Calculated properties

[LDA] Ge3 Sb2 Se1 Te5 in P1, #1, substitutional tin on the germanium site (site 2 of 3), 1/9 substitution (remark: doubtful): electronic density of states near the Fermi level (within about 0.4 eV) = 0.260 states/eV per atom
[PBEsol] Au1 In4 Rh1 in P4/mmm, #123, (101) slab, 14.8 Å thick film: electron work function = 4.15 eV
[MACE-MPA-0 (machine-learned potential)] davemaoite (CaSiO3) in Pm-3m, #221: longitudinal sound speed in the polycrystalline material = 10.46 km/s, transverse wave speed c_T in a polycrystalline solid = 6.416 km/s, θ_D from the mean sound velocity = 1001 K; vs experiment: CaSiO3 (wollastonite, P-1): longitudinal speed of sound = 7.48 km/s, transverse speed of sound = 4.26 km/s, Debye temperature = 594 K (from elastic constants)
[PBEsol] Mo1 Se8 Ti2 Zr1, 2D sheet: electronic density of states near the Fermi level (within about 0.4 eV) = 0.482 states/eV per atom, electron spin polarization in an energy window around E_F = 4.10 %, maximum atom-resolved spin moment = 0.487 μB
[PET-OMAD-S (machine-learned potential)] C6 Hf4 Nb3 W1 in P1, #1: transverse wave speed c_T in a polycrystalline solid = 3.613 km/s, θ_D from the mean sound velocity = 506.6 K
[HSE06] Bi2 La1 Pd1 in C2/m, #12, neutral native lanthanum interstitial, 32-atom cell, chemical potentials of the pure elements (remark: doubtful: it includes the strain energy of another functional's geometry): formation energy = 0.66 eV
[HSE06] BiNbO4 in I41/a: theoretical width of the largest electronic gap close to E_F = 4.039 eV, theoretical energy separation between the highest filled and lowest empty states = 4.039 eV; vs experiment: BiNbO4 (Pnna): optical gap = 3.08 eV (at an unstated temperature, by diffuse reflectance, on a polycrystal)
[CAM-B3LYP] Cr1 Mo2 S2 Se4 in P3m1, #156, substitutional arsenic on the selenium site (site 2 of 4), 1/16 substitution (remark: doubtful: the moment doesn't fit the electron count, so bands are partly filled on this k-mesh): theoretical energy separation between the highest filled and lowest empty states = 0.000 eV, total magnetization of the cell = 7.5 μB, maximum atom-resolved spin moment = 2.708 μB
[HSE06] CdO in I4/mcm, (101) surface, 8.0 Å film: average nearest-neighbour interatomic distance = 2.113 Å, film thickness (nucleus to nucleus) = 6.511 Å, shortest interatomic distance d_min = 2.006 Å
[r2SCAN] Co2 Ga5 La1 in Immm, #71: θ_D from the mean sound velocity = 335.3 K
[HSE06] P1 Sb2 Y3 in I4/mmm, #139, (100) slab, 8.4 Å thick film (remark: doubtful: it includes the strain energy of another functional's geometry): surface energy = 1.11 J/m^2
[BLYP] C6 Ti3 V2 Zr1 in C2/m, #12, (110) slab, 8.7 Å thick film (remark: doubtful: it includes the strain energy of another functional's geometry): surface energy = 1.99 J/m^2
[r2SCAN+D3(BJ)] Li1 O8 W2 Y1 in P2/c, #13, neutral lithium vacancy, 48-atom cell, chemical potentials of the pure elements: formation energy = 6.08 eV
[r2SCAN] YScIrZn in F-43m, (110) surface, 7.1 Å film: electronic density of states near the Fermi level (within about 0.2 eV) = 0.713 states/eV per atom
[PBEsol] Mg2 Pd3 Zn4 in C2/m, #12, (100) slab, 8.3 Å thick film: electron work function = 3.88 eV
[r2SCAN+D3(BJ)] γ-H4NI, substitutional tellurium on the iodine site, 1/8 substitution: a = 6.161 Å, c-axis lattice parameter = 4.250 Å, average distance from the dopant site to its 4 nearest neighbors = 2.563 Å, volumetric strain based on volume per atom = 0.571 %
[MS-B86bl] Cr3Si-type Nb3Al, substitutional platinum on the aluminum site, 6.25% Pt doping: electronic density of states near the Fermi level (within about 0.4 eV) = 1.166 states/eV per atom
[r2SCAN] Al1 Cu2 Ni1 in I-4m2, #119, neutral copper vacancy (site 1 of 2), calculated in a cell of 32 atoms: electronic density of states near the Fermi level (within about 0.4 eV) = 0.397 states/eV per atom
[r2SCAN] Co6 Ir1 Pt1 in Pmmm, #47, neutral cobalt antisite on the iridium site, 32-atom cell, chemical potentials of the pure elements (remark: doubtful: it includes the strain energy of another functional's geometry): formation energy = -0.52 eV
[PBEsol] Nb2CN in P3m1, (11-20) surface, 6.2 Å film: electronic density of states near the Fermi level (within about 0.2 eV) = 0.517 states/eV per atom
[rVV10] Ge3S2Se in P21/m, P substituting for S (site 2 of 2), 1 in 8: theoretical width of the largest electronic gap close to E_F = 0.346 eV, theoretical energy separation between the highest filled and lowest empty states = 0.000 eV
[PBEsol] ZrNb2Si2C5 in P3m1, As substituting for C (next to 4 Nb), 1 in 20: electronic density of states near the Fermi level (within about 0.4 eV) = 0.255 states/eV per atom
[r2SCAN+SOC] Ge1 Ir1 P1 in Pmn21, #31, (110) slab, 10.1 Å thick film: electron work function = 4.93 eV
[HSE06] Cu1 Ga2 Ti6 in P-62m, #189, substitutional magnesium on the titanium site (12-fold site), 1/18 substitution: electronic density of states near the Fermi level (within about 0.4 eV) = 0.690 states/eV per atom